Calculated properties

Crystal, Space group, Case, Theory, Remark, Result, measured
ThAg2Rb2O4, C2/m, on the lattice of Rb2Na2ThO4, hybrid DFT (HSE06), -, calculated minimum direct energy gap 2.737 eV, -
AlGaCdSeS2Te, P1, -, HISS, -, lowest ω_opt(Γ) (< 0 if imaginary) 62.93 cm⁻¹, -
NiPdAg3, P2/m, -, hybrid DFT (HSE06), -, calculated band-gap energy 0.00 eV, -
La2CuAl3, Cm, -, MACE-MPA-0 (machine-learned potential), without LO-TO splitting, highest Γ-point phonon frequency 294 cm⁻¹, -
Au, -, -, DFT (PBEsol), -, average volume per atom 17.0 A^3/atom, "volume 16.88 Å³/atom (293 K, diffraction)"
Pt2MoW, Cmmm, -, DFT (r2SCAN), doubtful, intrinsic resistivity at 300 K 24.9 μΩ-cm, -
anatase TiO2, -, -, DFT (LDA), -, average volume per atom 11.1 A^3/atom, "volume 11.35 Å³/atom (298 K, diffraction)"
NbTi3CN3, R3m, -, DFT (PBEsol), -, density of electronic states g(E) within roughly 0.2 eV on either side of the Fermi level 0.380 states/eV per atom; polycrystalline shear modulus in the Voigt-Reuss-Hill approximation 198.5 GPa; aggregate Young's modulus Y (VRH) 487.7 GPa; elastic stiffness constant C11 554.9 GPa; elastic stiffness constant C12 158.6 GPa; elastic stiffness constant C13 185.9 GPa, -
ThCr2Si2-type Rh2SrAs2, -, "+3.6% uniaxial strain along [001], other dimensions held", DFT (r2SCAN), -, average nearest-neighbor distance ⟨dNN⟩ 2.637 Å; shortest As–neighbor distance in the first coordination shell 2.457 Å; longest As bond length in the first coordination shell 2.457 Å, -
AlNiRuMn, F-43m, +1.5% uniaxial strain along [001], DFT (r2SCAN), -, lowest ω_opt(Γ) (< 0 if imaginary) 204.1 cm⁻¹, -
Mn2GaGe, Fm-3m, -, revTPSS, -, average volume per atom 12.2 A^3/atom, -
W4Ta, P-1, -, hybrid DFT (HSE06), -, density of electronic states g(E) within roughly 0.4 eV on either side of the Fermi level 0.309 states/eV per atom, -